Computed values

According to PET-OMATPES (a learned potential that was trained on r²SCAN), at its own relaxed structure and not DFT's, D019 YAl3 (space group P63/mmc) has a volume per atom of 19.6 Å³ per atom. At the DFT-PBE level, wurtzite MgTe (space group P63mc) shows a volume per atom of 34.5 Å³ per atom. In the lab, MgTe (P63mc) shows a volume of 32.42 Å³/atom (diffraction). According to vdW-DF-cx, rocksalt lanthanum monotelluride (space group Fm3̄m) has a volume per atom of 32.9 Å³ per atom. Measurements on LaTe (Fm-3m) find a volume of 33.22 Å³/atom (diffraction). At the HSE06+D3 level, C14 Laves phase TiCr₂ shows a volume per atom of 12.8 Å³ per atom. When TiCr2 (P63/mmc) is measured, the volume is 14.05 Å³/atom (diffraction). At the r²SCANh level, L12 FePd₃ shows a volume per atom of 14.4 Å³ per atom. At the revPBE+D3 level, Cd2SiO4 (space group Fddd) shows a volume per atom of 12.7 Å³ per atom. At the PBE0 level, bismuth telluride chloride (space group P6₃mc) shows a volume per atom of 36.1 Å³ per atom. According to MS2, BiMn₂O₅ (space group Pbam) has a volume per atom of 11.5 Å³ per atom. As measured, it has a volume of 11.59 Å³/atom (diffraction).